DFT results

PBEsol run on orthorhombic ZrNb2N3 (zirconium niobium nitride) (Immm, no. 71), -2% biaxial strain in the (001) plane finished: calculated band gap = 0.0 eV
PBE+D3(BJ) run on tetragonal ordered Ba0.5Sr0.5O10 (P422, no. 89), +1% uniaxial strain along [110] finished: lattice constant a = 5.746 Å, lattice constant c = 9.077 Å, density = 3.020 g/cm³, mean distance to the nearest neighbour = 1.400 Å, shortest distance from O to its first shell of neighbours = 1.231 Å, longest distance from O to its first shell of neighbours = 1.277 Å
PBE run on WC-type MoC finished: density of states within about 0.2 eV of the Fermi level = 0.216 states/eV per atom, mean Fermi velocity = 5.550 10⁵ m/s
rev-vdW-DF2 run on rhombohedral KLiTa2O6 (potassium lithium tantalum oxide) (R3, no. 146), -1.2% biaxial strain in the (0001) plane (remark: doubtful) finished: hole mass (harmonic mean over directions) = 1.825 m_e
PBEsol run on cubic Cs2SeBr6 (Fm-3m, no. 225), -1.2% uniaxial strain along [111] finished: lattice constant a = 10.65 Å, density = 4.528 g/cm³, mean distance to the nearest neighbour = 2.837 Å, shortest distance from Br to its first shell of neighbours = 2.577 Å, longest distance from Br to its first shell of neighbours = 2.577 Å, mean transverse strain = 0.274 %
PBE0@PBE run on rhombohedral CdHgZr2S6 (cadmium mercury zirconium sulfide) (R32, no. 155) finished: calculated band gap = 2.7 eV
PET-OMAD-S (machine-learned potential) run on rhombohedral Zn2SnGeO6 (R3, no. 146), -2% biaxial strain in the (0001) plane finished: energy relative to the unstrained cell = 10.29 meV/atom, mean in-plane stress, positive in tension = -7.807 GPa
PBE run on InGaAl2Se6 (R3) finished: lattice constant a = 6.634 Å, lattice constant c = 17.88 Å, density = 5.207 g/cm³, mean distance to the nearest neighbour = 2.581 Å, shortest distance from Se to its first shell of neighbours = 2.553 Å, longest distance from Se to its first shell of neighbours = 2.845 Å
PBE run on tetragonal ordered Zr0.5Ti0.5O2 (P-421m, no. 113) (remark: without LO-TO splitting) finished: top optical phonon = 760 cm-1; vs experiment: Zr0.5Ti0.5O2 (zirconium titanate, Zr/Ti disordered, Pbcn): highest zone-centre phonon = 790 cm⁻¹ (powder, Raman spectroscopy)
PBE run on orthorhombic MnCoB2 (manganese cobalt boride) (Pmn21, no. 31) finished: density of states within about 0.2 eV of the Fermi level = 0.509 states/eV per atom, spin polarisation near the Fermi level = -45.64 %, largest spin moment on one atom = 1.777 μB
PBEsol run on half-Heusler TiPtGe (F-43m) finished: volume = 17 Å³/atom
LDA run on hexagonal InVO2Se2 (P-6m2, no. 187) (remark: doubtful: it includes the strain energy of another functional's geometry) finished: energy of formation = -1.0 eV/atom
PBEsol run on GeSi5N8 (Pm), -2% biaxial strain in the (001) plane finished: volume = 10 Å³/atom
PBE run on orthorhombic ordered Zr0.75Hf0.25O2 (Amm2, no. 38) finished: longest distance from Zr to its first shell of neighbours = 2.082 Å
LDA run on BiSbSe3, sheet finished: ionization energy = 5.7 eV
PBE run on ZnTe (F-43m) finished: calculated smallest direct gap = 1.229 eV; vs experiment: band gap = 2.26 eV